Simulation summary

- antifluorite dipotassium sulfide: GW (G0W0 from PBE) calculated smallest direct gap 4.416 eV
- zinc-blende indium(III) phosphide (F-43m), -3% [001] uniaxial strain: rev-vdW-DF2 calculated smallest direct gap 0.238 eV [expt.: unstrained InP (zincblende, F-43m): band gap 1.34 eV (300 K, direct)]
- KLiSe (P4/nmm): GGA-PBEsol calculated smallest direct gap 2.619 eV
- InB2N2P (P3m1): r²SCAN calculated smallest direct gap 0.564 eV
- rock-salt barium selenide: GW (G0W0 from PBE) calculated smallest direct gap 3.283 eV [expt.: smallest direct gap 3.66 eV (NaCl type, single crystal, 2 K, direct gap at X point)]
- NaCl-type calcium selenide: GW (G0W0 from LDA) calculated smallest direct gap 4.391 eV [expt.: smallest direct gap 4.9 eV (NaCl structure, 2 K, at X)]
- Rb2NaInF6 (Fm-3m), in the Cs2NaInF6 lattice: HSE06@PBE calculated smallest direct gap 7.501 eV
- zinc-blende beryllium sulphide (F-43m), -3% [111] uniaxial strain: r²SCAN0 calculated smallest direct gap 7.576 eV
- 2H-zinc(II) sulfide: HSE06@PBE calculated smallest direct gap 3.504 eV [expt.: band gap 3.91 eV (2H, 2 K, gap at Gamma)]
- half-Heusler YNiSb, +1.5% [001] uniaxial strain: GGA-PBEsol calculated smallest direct gap 1.215 eV
- GeS (germanium monosulfide) (R3m): PBE0 (remark: doubtful: the step to a band edge, which was taken from another method's bands, may not hold here) calculated smallest direct gap 0.915 eV [expt.: GeS (Pnma): smallest direct gap 1.6 eV (single crystal, room-temperature absorption)]
- zinc-blende CdS (F-43m), +2% biaxial strain in the (111) plane: PBE0 calculated smallest direct gap 2.700 eV [expt.: unstrained CdS (sphalerite, F-43m): band gap 2.42 eV (298 K)]